crystal  space group  case  method  remark  result  experimental value
monoclinic Ge$_{5}$S$_{2}$Se$_{3}$  C2/m, #12  -  DFT-PBEsol  -  volumetric mass density 5.396 g/cm3; avg. NN distance r$_{NN}$ 2.701 Å; a 12.82 Å; length of lattice vector b 3.871 Å; cell parameter along the c axis 9.462 Å; lattice angle β of the conventional cell 119.5 deg  -
rhombohedral SnCrF$_{6}$  R$\bar{3}$, #148  on the lattice of CuSnF6  DFT-PBEsol  -  avg. NN distance r$_{NN}$ 1.947 Å; average distance from the Cr site to its 6 nearest neighbors 1.925 Å  -
rhombohedral ZnSiN$_{2}$  R$\bar{3}$m, #166  -3% biaxial strain in the (0001) plane  GW (G0W0@PBE)  -  theoretical energy band gap 3.7 eV  -
α-quartz SiO$_{2}$  -  +1.2% biaxial strain in the (0001) plane  Tersoff (force field)  -  energy difference ΔE with respect to the unstrained lattice 1.274 meV/atom; mean in-plane normal stress in the tension-positive convention 1.234 GPa  -
monoclinic GeSi$_{7}$  Cm, #8  -  DFT-PBE  -  theoretical E$_{g}$^dir 0.895 eV  -
YInN2  P-3m1  at 8 GPa  DFT-PBEsol  -  hole conductivity effective mass (directional harmonic mean) 0.418 m0  -
trigonal Ni$_{9}$Fe$_{2}$Mn  P$\bar{3}$m1, #164  -1.5% biaxial strain in the (0001) plane  MEAM (force field)  -  V/N 11 Å3/atom  -
KSbO3  R-3  -  CHGNet 0.3.0 (machine-learned potential)  -  C$_{44}$ 23.24 GPa; Poisson's ratio ν$_{H}$ in the Hill approximation 0.326; speed of sound (longitudinal, polycrystalline) 4.961 km/s; v$_{t}$ (polycrystal) 2.523 km/s; Debye temperature (elastic) 333.5 K  -
rhombohedral In$_{2}$Ag  R3m, #160  +1.5% uniaxial strain along [11-20]  revPBE  doubtful: the cells may differ in a second way, such as a distortion that only some of them made, so their differences needn't come from the stated change  DOS near E$_{F}$ (about ±0.2 eV) 0.386 states/eV per atom  -
orthorhombic V$_{2}$CdAs$_{2}$O$_{10}$  Fdd2, #43  -  PBE+U  -  formation energy -2.0 eV/atom  -
rhombohedral GeSb$_{2}$Se$_{4}$  R3m, #160  -  rev-vdW-DF2  doubtful: the gap is so narrow that the bands may be inverted  hole conductivity effective mass (directional harmonic mean) 0.183 m0  -
trigonal Au$_{3}$RbO$_{2}$  P$\bar{3}$m1, #164  -  GW (G0W0@LDA)  doubtful: the step to a band edge, which was taken from another method's bands, may not hold here  theoretical energy band gap 3.1 eV  -
LaPd2Si2  I4/mmm  -  RPBE  -  DOS near E$_{F}$ (about ±0.2 eV) 0.521 states/eV per atom  -
tetragonal NiMnV$_{2}$  P4/mmm, #123  -  DFT-PBEsol  -  V/N 12 Å3/atom  -
omeiite (OsAs$_{2}$)  Pnnm, #58  -  RPBE  -  V/N 18 Å3/atom  volume 16.82 Å³/atom (diffraction)
hexagonal Pd$_{2}$Ge  P$\bar{6}$2m, #189  +3% biaxial strain in the (10-10) plane  DFT-PBEsol  -  V/N 15 Å3/atom  -